Within r²SCAN, Cr₅Ba₅O₁₄ (P3̄m1) (remark: not the ground state) is found to have a lattice constant a of 5.734 Å and a lattice constant c of 11.96 Å. As measured, it has a = 5.732, c = 11.918 Å (5-layer polytype, 280 K, neutron powder diffraction).

Within r²SCAN, WTa₈ (I4/mmm) is found to have a lattice constant a of 9.880 Å, a lattice constant c of 3.278 Å, a density of 16.93 g/cm³, a mean distance to the nearest neighbour of 2.819 Å and a shortest distance between two atoms of 2.807 Å.

A Mo(Zn) center in cubic zinc sulfide (site fraction 1/16) was studied in HSE06, where its lattice constant a equals 5.434 Å, its mean distance from the doped site to its 4 nearest neighbours equals 2.366 Å and its change in volume per atom equals 0.467 %.

Al₃GaP₂As₂ (P4̄m2) was studied in r²SCAN, where its lattice constant a equals 3.939 Å and its lattice constant c equals 11.13 Å.

A Cu(Ag) center (9-fold site) in Al₆Ag₄Ca (P6̄m2) (site fraction 1/12) was studied in r²SCAN, where its lattice constant a equals 7.427 Å, its lattice constant c equals 4.154 Å, its mean distance from the doped site to its 9 nearest neighbours equals 2.543 Å and its change in volume per atom equals -1.463 %.

A Co(Hg) center in hexagonal mercuric oxide (Co doping level: 8.33%) was studied in r²SCAN+rVV10, where its lattice constant a equals 3.546 Å, its lattice constant c equals 8.644 Å, its mean distance from the doped site to its 2 nearest neighbours equals 1.904 Å and its change in volume per atom equals -3.050 %.

Within GGA-PBEsol, V substituting for Nb in fergusonite LaNbO4 (C2/c) (1 in 4) is found to have a lattice constant a of 7.530 Å, a lattice constant b of 11.58 Å, a lattice constant c of 5.321 Å, a mean distance from the doped site to its 4 nearest neighbours of 1.730 Å and a change in volume per atom of -0.696 %.

Ga₃NiPt₄La₂ (P4̄m2) was studied in r²SCAN, where its lattice constant a equals 4.170 Å and its lattice constant c equals 10.88 Å.